Computed values

Compound, Space group, System, Functional, Atomic volume [A^3/atom], observed
YCoIn5, P4/mmm, -, AM05, 21.4, -
SO2, Aea2, at 2 GPa, DFT (LDA), 13.5, "SO2 (Aea2) at ambient pressure: volume 18.45 Å³/atom (143 K, diffraction)"